DFT results

Compound; Space group; System; Method; Remark; Result; experiment
tetragonal CsCuO; I4/mmm; -; SevenNet-l3i5 (machine-learned potential); -; heat of formation -0.96 eV/atom; -
CsCl-type PdLi; Pm-3m; -; r²SCAN; -; "density of states N(E) averaged over approximately EF ± 0.2 eV 0.308 states/eV per atom; average band velocity magnitude at EF 8.203 10⁵ m/s"; -
monoclinic ordered In0.875Ga0.125Te0.5Se0.5; Pm; uniaxial [100] strain of -2%; r²SCAN+D3(BJ); -; theoretical energy gap 0.59 eV; -
rhombohedral Zr2Nb2WC5; R-3m; -; PET-OMat-S (machine-learned potential); -; "G_VRH 162.6 GPa; Young's modulus (Voigt–Reuss–Hill average) 404.5 GPa; C11 468.0 GPa; C12 150.5 GPa; C13 170.7 GPa; C33 448.2 GPa"; -
K2CuSbCl6; Fm-3m; -; SevenNet-l3i5 (machine-learned potential); without LO-TO splitting; top zone-centre optical mode 274 cm-1; -
cubic lanthanum hexaboride (LaB6); Pm-3m; 2.5 GPa; r²SCAN+D3(BJ); -; density of states N(E) averaged over approximately EF ± 0.2 eV 0.118 states/eV per atom; -
hexagonal Sc2BiAlO6; P-6m2; 16 GPa; HSE06; -; theoretical smallest valence-to-conduction band gap at the same k-point 2.696 eV; -
monoclinic CuZn4; C2/m; +3% [100] uniaxial strain, lateral dimensions fixed; PBE; -; "density of states N(E) averaged over approximately EF ± 0.2 eV 0.193 states/eV per atom; σ (uniaxial, tension positive) 4.359 GPa"; -
B2 AlRu; Pm-3m; -; MACE-MPA-0 (machine-learned potential); -; heat of formation -0.67 eV/atom; formation enthalpy -124.1 kJ/mol (powder, direct synthesis calorimetry)
MnP-type FeAs; Pnma; at 10 GPa; CHGNet 0.3.0 (machine-learned potential); -; volume 12.5 A^3/atom; FeAs (Pnma) at ambient pressure: volume 13.82 Å³/atom (diffraction)
rhombohedral Ti4TaC2N3; R3m; -; PET-MAD-S 1.6 (machine-learned potential); without LO-TO splitting; top zone-centre optical mode 645 cm-1; -
trigonal lutetium oxide (Lu2O3); P-3m1; -; GW (G0W0@PBE); doubtful: differences from other cells or methods may come from unequal k-meshes, smearings or other settings; theoretical energy gap 4.24 eV; Lu2O3 (cubic, Ia-3): band gap 5.8 eV